[r2SCAN] MgCu2SiS4 (space group Pmn21), -0.75% biaxial strain in the (100) plane: calculated smallest direct gap = 2.268 eV; vs experimental value: unstrained MgCu2SiS4 (Pmn21): band gap 3.2 eV (powder, UV/Vis/NIR diffuse reflectance)
[r2SCAN] Sr4SeTe3 (space group Cmmm), in the Ca4SeTe3 lattice: calculated smallest direct gap = 1.706 eV
[HSE06] Pb2TiO4 (space group I4/mmm), at 9 GPa: calculated smallest direct gap = 2.623 eV
[HSE06] C3Si (space group Pmma), +4.5% biaxial strain in the (001) plane, other dimensions held: calculated smallest direct gap = 1.787 eV, energy relative to the unstrained cell = 65.65 meV/atom, mean in-plane stress, positive in tension = 27.06 GPa